According to HSE06+BSE, GaAl2N3 [I-4m2] (-1.5% uniaxial strain along [001]) has a refractive index at 589 nm with excitons of 2.304. In experiments on GaAl2N3 (alloy, P63mc), the refractive index is 2.176 (film, in the basal plane, prism coupling at 632.8 nm).

According to r2SCAN, In4 Li5 [P-3m1, no. 164] has a lattice constant a of 4.754 Å, a lattice constant c of 8.866 Å, a density of 4.727 g/cm³ and a mean distance to the nearest neighbour of 2.887 Å.

At the HSE06 level, Cr1 Fe4 Pt1 [F-43m, no. 216] shows a volume of 13.8 Å³ per atom.

According to HSE06, orthorhombic LaYO3 [Pnma] (+1.2% biaxial strain in the (001) plane) has a calculated band gap of 6.31 eV.